I<sub>2</sub>OSr<sub>2</sub> (space group Ibam, orthorhombic), (100)-plane biaxial strain: +1% / PBE / calculated E<sub>gap</sub>: 3.25 eV
rock-salt indium nitride (space group Fm-3m, cubic) / PET-MAD-S 1.6 (machine-learned potential) (remark: without LO-TO splitting) / top zone-centre optical mode: 285 cm-1; vs measured: InN (F-43m): highest zone-centre phonon = 457 cm⁻¹ (film, Raman scattering)
Nb<sub>2</sub>O<sub>5</sub>Rb (space group Cmmm, orthorhombic), (001)-plane biaxial strain: -1.5% / r2SCAN / electronic density of states near the Fermi level (within about 0.2 eV): 0.196 states/eV per atom / strain energy per atom: 8.742 meV per atom / direction-averaged in-plane stress σ<sub>ip</sub> (positive for tension): -7.297 GPa
cadmium metaarsenate (CdAs<sub>2</sub>O<sub>6</sub>) (space group P-31m, trigonal), (0001)-plane biaxial strain: +1.5% / PBEsol / strain energy per atom: 5.797 meV per atom / direction-averaged in-plane stress σ<sub>ip</sub> (positive for tension): 5.752 GPa
boron thiophosphate (BPS<sub>4</sub>) (space group I222, orthorhombic) / PBEsol+D3 (remark: without LO-TO splitting) / top zone-centre optical mode: 742 cm-1
Al<sub>2</sub>LaO<sub>6</sub>Y (space group P-3m1, trigonal) / optB88-vdW / formation energy per atom: -3.47 eV per atom
h-boron nitride (space group P6<sub>3</sub>/mmc, hexagonal), at 2 gigapascals / PBE / calculated minimum vertical band gap: 3.330 eV; vs measured: BN (hexagonal (layered), P63/mmc): smallest direct gap = 6.42 eV (film, 300 K, photocurrent excitation spectroscopy)
cadmium metasilicate (CdSiO<sub>3</sub>) (space group Pmn2<sub>1</sub>, orthorhombic), at 2 gigapascals / PET-OMAD-S (machine-learned potential) / atomic volume: 12.1 Å³ per atom; vs measured: CdSiO3 (P21/c) at ambient pressure: volume = 12.62 Å³/atom (293 K, diffraction)